trigonal VPt2S2Se4 (P-3m1, #164), spins antiparallel between neighbouring (10-10) planes by TM (remark: doubtful: it includes the strain energy of another functional's geometry) => energy relative to the ferromagnetically initialized configuration 36.55 meV per V atom
wurtzite-stannite Cu2HgGeS4 (Pmn21), +0.75% biaxial strain in the (010) plane by DFT-HSE06 => a-axis length 7.790 Å, b 6.549 Å, cell length c 6.385 Å, mass per unit volume 5.389 g/cm3, average nearest-neighbor distance 2.299 Å, shortest bond length from Ge to its first coordination sphere 2.236 Å [measured: Cu2HgGeS4 (Pmn21): a = 7.688, b = 6.556, c = 6.314 Å (X-ray powder diffraction, on the paper's own axes); unstrained Cu2HgGeS4 (wurtz-stannite, Pmn21): density 5.526 g/cm³ (300 K, X-ray)]
monoclinic Zn2HgO3 (zinc mercury oxide) (C2/m, #12) by DFT-PBEsol => N(E) within ~0.4 eV of E_F 0.180 states/eV per atom
rhombohedral La2NiCdO6 (lanthanum nickel cadmium oxide) (R3, #146), R3 ordered phase, 43% dissimilar pairs by optB86b-vdW+U => electron effective mass m* 1.29 m0
rhombohedral Zr2Ti2Ru3N7 (zirconium titanium ruthenium nitride) (R3m, #160), -0.5% (0001) biaxial strain by DFT-r2SCAN => N(E) within ~0.4 eV of E_F 0.303 states/eV per atom, E(ε) − E(0) 0.921 meV atom⁻¹, average of the two in-plane principal stresses (tension taken as positive) -2.597 GPa
MgHF (Cmmm) by DFT-HSE06 => computed energy band gap 5.49 eV
Fe3Co2Ni7 (C2) by DFT-PBEsol => shortest bond length from Ni to its first coordination sphere 2.452 Å, longest Ni bond length in the first coordination shell 2.479 Å
Hg4SSe2Te (P2/m) by PET-OMAD-S (machine-learned potential) => heat of formation -0.07 eV atom⁻¹
Ba2TlPCl2 (P-6m2), +1.5% biaxial strain in the (0001) plane by MACE-MPA-0 (machine-learned potential) => cell volume per atom 36.9 Å³ per atom
hexagonal Nb5Sn3C (niobium tin carbide) (P6_3/mcm, #193) by SevenNet-0 (machine-learned potential) => cell volume per atom 18.0 Å³ per atom
trigonal VSn3Se5Te3 (P3m1, #156) by DFT-HSE06 => computed energy band gap 0.00 eV
hexagonal WTa2S4Se2 (P-6m2, #187), -4.5% (0001) biaxial strain by rSCAN => N(E) within ~0.2 eV of E_F 0.506 states/eV per atom
monoclinic Ag-Au-In compound AgAuIn3 (P2/m, #10) by DFT-PBEsol => N(E) within ~0.2 eV of E_F 0.397 states/eV per atom
SrAgAs (P-6m2) by DFT-PBEsol => heat of formation -0.76 eV atom⁻¹
hexagonal scandium monophosphide (P-6m2, #187), uniaxial strain ε = -3% along [11-20] by WC => N(E) within ~0.2 eV of E_F 0.129 states/eV per atom
rhombohedral LiAg2SbCl6 (R3, #146) by r2SCAN-L => electron effective mass m* 0.97 m0
cubic Ba2MnNbO6 (barium manganese niobium oxide) (Fm-3m, #225), ferromagnetic by DFT-PBEsol => total magnetic moment per atom 0.39 μB per atom
tetragonal Ru-In-Al compound Ru5InAl4 (P4/mmm, #123) by PET-OMAD-S (machine-learned potential) => Voigt–Reuss–Hill shear modulus 92.75 GPa, Young's modulus (Voigt–Reuss–Hill average) 240.7 GPa, stiffness matrix element C11 286.9 GPa, stiffness matrix element C12 148.5 GPa, stiffness matrix element C13 156.8 GPa, stiffness matrix element C33 284.3 GPa
orthorhombic LuSe5 (lutetium selenide) (Cmcm, #63) by rev-vdW-DF2 => N(E) within ~0.4 eV of E_F 0.515 states/eV per atom
monoclinic Rb2Au2SeS5 (C2, #5), lattice fixed to that of K2Au2SeS5 by DFT-PBEsol => computed energy band gap 1.41 eV
tetragonal Sc-Pt-Ga compound Sc2PtGa (P4/mmm, #123) by DFT-PBEsol => lowest optical phonon frequency at Γ (imaginary shown as negative) 92.26 cm^-1
tetragonal Cs2IrCl2Br4 (I4/mmm, #139) by DFT-HSE06 => total magnetic moment per atom 0.11 μB per atom
rhombohedral RbFeF6 (rubidium iron fluoride) (R-3, #148) by PET-OMat-S (machine-learned potential) => lowest optical phonon frequency at Γ (imaginary shown as negative) 61.53 cm^-1
monoclinic Ga3BAs4 (Cm, #8) by DFT-HSE06 => computed direct band gap 1.141 eV